Calculated properties

tetragonal GaIrFe₂ (#123); DFT (r2SCAN); volume per atom 13.2 Å³ per atom
orthorhombic GaAg₂SbS₄ (#31); DFT (r2SCAN); volume per atom 23.2 Å³ per atom
monoclinic RbGeCl₃ (#11); r2SCAN+rVV10; volume per atom 29.6 Å³ per atom [observed: volume = 30.86 Å³/atom (diffraction)]
Sc2Ti2Sn2O (I4/mmm); DFT (r2SCAN); volume per atom 18.6 Å³ per atom
hexagonal AlNb₄C₂As (#187); DFT (r2SCAN); volume per atom 14.5 Å³ per atom
tetragonal Pt₄GeSi (#123); DFT (r2SCAN); volume per atom 16.0 Å³ per atom
triclinic URbH₂Br₈ (#2); r2SCAN+rVV10; volume per atom 33.2 Å³ per atom
tetragonal AuCu₃Mg₄ (#123); DFT (r2SCAN); volume per atom 15.8 Å³ per atom
Sc3MgNi4 (R-3m); DFT (r2SCAN); volume per atom 15.1 Å³ per atom
La2Au4InAl3 (P-4m2); DFT (r2SCAN); volume per atom 21.6 Å³ per atom
cubic Ba₂CmReO₆ (#225); DFT (r2SCAN); volume per atom 15.4 Å³ per atom
cubic Cu₃Bi₄BaO₁₂ (#204); DFT (r2SCAN); volume per atom 13.6 Å³ per atom
monoclinic KCN₄HO₅ (#9); DFT (r2SCAN); volume per atom 12.2 Å³ per atom
monoclinic AcK₃As₂S₈ (#15); r2SCAN+rVV10; volume per atom 28.3 Å³ per atom
rhombohedral UBi₂NaS₆ (#146); r2SCAN+rVV10; volume per atom 26.0 Å³ per atom
Tl3Zn2F7 (I4/mmm); DFT (r2SCAN); volume per atom 15.6 Å³ per atom